First-principles data

With HSE06, we obtain for stannite Cu2ZnSiTe4 (remark: without LO-TO splitting) a highest zone-center phonon of 364 cm⁻¹. With r2SCAN, we obtain for ScSbNi2O6 (R3, No. 146) (-1.5% biaxial strain in the (11-20) plane, other dimensions held) (remark: not the ground state; without LO-TO splitting) a highest zone-center phonon of 729 cm⁻¹. When unstrained ScSbNi2O6 (R3) is measured, the highest zone-centre phonon is 723 cm⁻¹ (polycrystal, unpolarised Raman). Calculations on Ca4ScGa5O13 (I-4) with r2SCAN yield a long-wavelength refractive index (mean over directions) of 1.736 and a birefringence (extraordinary less ordinary index) of 0.011. With LDA, we obtain for KMnTe2 (I-4m2) a volume of 29.2 Å³ per atom.